First-principles data

Crystal & Space group & System & Functional & Volume [Å³ per atom] & expt. \\
\hline
hafnium zirconium gallium antimonide (HfZr₃Ga₄Sb₄) & I4mm & - & PET-MAD-S 1.6 (machine-learned potential) & 21.5 & - \\
silver scandium indium sulfide (Ag₂ScInS₄) & I-4 & - & GGA-PBEsol & 23.5 & - \\
Ru₂CoAl₃ intermetallic & P4/mmm & - & GGA-PBEsol & 12.6 & - \\
Cd2Be5Te7 & R3m & - & GGA-PBEsol & 25.2 & - \\
MoPtAl2 & P4/mmm & - & HSE & 14.6 & - \\
α-cristobalite germanium dioxide & - & +1.5% [100] uniaxial strain & r²SCAN-L & 14.5 & unstrained GeO2 (P42/mnm): volume = 9.20 Å³/atom (diffraction) \\
YNi₃Cu₂ intermetallic & P6/mmm & under biaxial strain of +0.75% in the (0001) plane & GGA-PBEsol & 13.6 & - \\
C15 NbCr₂ & Fd-3m & +1.6% [001] uniaxial strain & LAK & 14.3 & unstrained NbCr2 (Fd-3m): volume = 14.13 Å³/atom (diffraction) \\
NbCo₃ intermetallic & Fmmm & - & r²SCAN+rVV10 & 12.1 & - \\
MgSnSeO6 & P312 & - & SevenNet-l3i5 (machine-learned potential) & 11.6 & - \\
GeSi₂ & P-3m1 & at a pressure of 0.5 GPa & PET-OMat-S (machine-learned potential) & 21.3 & - \\
Ca₄OS₃ & Pmn2₁ & - & BEEF-vdW & 25.9 & - \\
Hg₄CdSe₂Te₃ & Imm2 & - & r²SCAN & 32.9 & - \\
Ca6PtAg & Amm2 & +2.25% uniaxial strain along [010] & GGA-PBEsol & 31.1 & - \\
CoNiB & Fmmm & - & r²SCAN & 8.6 & - \\
Nb₃V₂Cr intermetallic & Cmmm & under biaxial strain of +1.2% in the (001) plane & GGA-PBEsol & 15.1 & - \\